First-principles data

* rocksalt AgCl in Fm-3m: DFT-PBEsol formation energy from the elements -0.51 eV atom⁻¹; vs measured: formation enthalpy -127 kJ/mol (298.15 K)
* In4GaPAs4 in I-4m2: DFT (LDA) (remark: doubtful: it includes the strain energy of another functional's geometry) formation energy from the elements -0.21 eV atom⁻¹
* spinel CdIn2O4 in Fd-3m: PBEsol+D3(BJ) formation energy from the elements -1.56 eV atom⁻¹
* WPb2 in P6222: DFT-PBEsol formation energy from the elements 1.02 eV atom⁻¹
* MoReSe4 in Cm, sheet, 1 layer: DFT (LDA) (remark: doubtful: it includes the strain energy of another functional's geometry) formation energy from the elements -0.32 eV atom⁻¹
* CsKAgSbCl6 in F-43m: DFT-PBE (remark: doubtful: it includes the strain energy of another functional's geometry) formation energy from the elements -1.29 eV atom⁻¹
* Al2In2PAs3 in Amm2: DFT (LDA) formation energy from the elements -0.36 eV atom⁻¹
* NbMoSe4 in Pmma, 2D form, 1 layer: SevenNet-l3i5 (machine-learned potential) (remark: doubtful: it includes the strain energy of another functional's geometry) formation energy from the elements -0.76 eV atom⁻¹
* WC-type NbN: r²SCAN+rVV10 formation energy from the elements -1.41 eV atom⁻¹; vs measured: NbN (phase not stated): formation enthalpy -235.1 kJ/mol (298 K)
* LuSc2N3 in P-3m1: MACE-MPA-0 (machine-learned potential) formation energy from the elements -1.94 eV atom⁻¹
* AgInS2 in P3m1: DFT (LDA) (remark: doubtful: it includes the strain energy of another functional's geometry) formation energy from the elements -0.42 eV atom⁻¹
* Na2Au in I4/mcm: PET-MAD-S 1.6 (machine-learned potential) formation energy from the elements -0.27 eV atom⁻¹
* Mg6P3BrCl2 in R32: PET-OMAD-S+D3(BJ) (machine-learned potential) formation energy from the elements -0.90 eV atom⁻¹
* Li2CO3 in C2/m: DFT-PBEsol formation energy from the elements -1.88 eV atom⁻¹; vs measured: Li2CO3 (C2/c): formation enthalpy -1215.9 kJ/mol (298 K)
* HT-clinoenstatite MgSiO3: PBE+D3 (remark: doubtful: it includes the strain energy of another functional's geometry) formation energy from the elements -2.82 eV atom⁻¹; vs measured: MgSiO3 (enstatite, Pbca): formation enthalpy -1548.9 kJ/mol, or -3.2107 eV/atom (298 K)
* Mg3Pt2Al in Fd-3m: DFT-PBEsol formation energy from the elements -0.79 eV atom⁻¹
* SnGeTeSe, 2D form: DFT-PBE formation energy from the elements -0.19 eV atom⁻¹
* rutile VO2: DFT (LDA) (remark: doubtful: it includes the strain energy of another functional's geometry) formation energy from the elements -2.82 eV atom⁻¹; vs measured: formation enthalpy -713 kJ/mol (tetragonal)
* Li2GeO3 in Cmc21: DFT-PBE formation energy from the elements -1.97 eV atom⁻¹
* ordered AlSe0.5S0.5 in P3m1: r²SCAN+D3(BJ) (remark: doubtful: it includes the strain energy of another functional's geometry) formation energy from the elements -0.93 eV atom⁻¹
* In6Ga6TeS2Se9 in P31m: DFT (LDA) (remark: doubtful: it includes the strain energy of another functional's geometry) formation energy from the elements -0.50 eV atom⁻¹
* Ga2CO in P3m1: SevenNet-l3i5 (machine-learned potential) formation energy from the elements -0.49 eV atom⁻¹
* ordered Cd0.2Zn0.8Se in R3m: PET-OMAD-S (machine-learned potential) formation energy from the elements -0.64 eV atom⁻¹
* W2NbReS8, 2D form: DFT (LDA) formation energy from the elements -1.04 eV atom⁻¹
* IrRh2Al3 in P-3m1: DFT-PBEsol (remark: doubtful: it includes the strain energy of another functional's geometry) formation energy from the elements -1.01 eV atom⁻¹
* GaAl2P3 in I-4m2: DFT-PBE formation energy from the elements -0.56 eV atom⁻¹
* hexagonal Pt2Si: AM05 formation energy from the elements -0.70 eV atom⁻¹; vs measured: Pt2Si (I4/mmm): formation enthalpy -190 kJ/mol, or -0.64 eV/atom (298.15 K, calorimetry)
* CaZn2As2 in P-3m1: DFT-PBE formation energy from the elements -0.65 eV atom⁻¹
* Ti2Mo2CN3 in Imm2: DFT (LDA) (remark: doubtful: it includes the strain energy of another functional's geometry) formation energy from the elements -1.18 eV atom⁻¹
* WMoTe4 in Pmn21: DFT (LDA) (remark: doubtful: it includes the strain energy of another functional's geometry) formation energy from the elements -0.20 eV atom⁻¹
* Au4Pb2As3Sb in Cm: PET-MAD-S 1.6 (machine-learned potential) formation energy from the elements 0.05 eV atom⁻¹
* LaYGeI2 in R3m: PET-MAD-S 1.6 (machine-learned potential) (remark: doubtful: it includes the strain energy of another functional's geometry) formation energy from the elements -1.56 eV atom⁻¹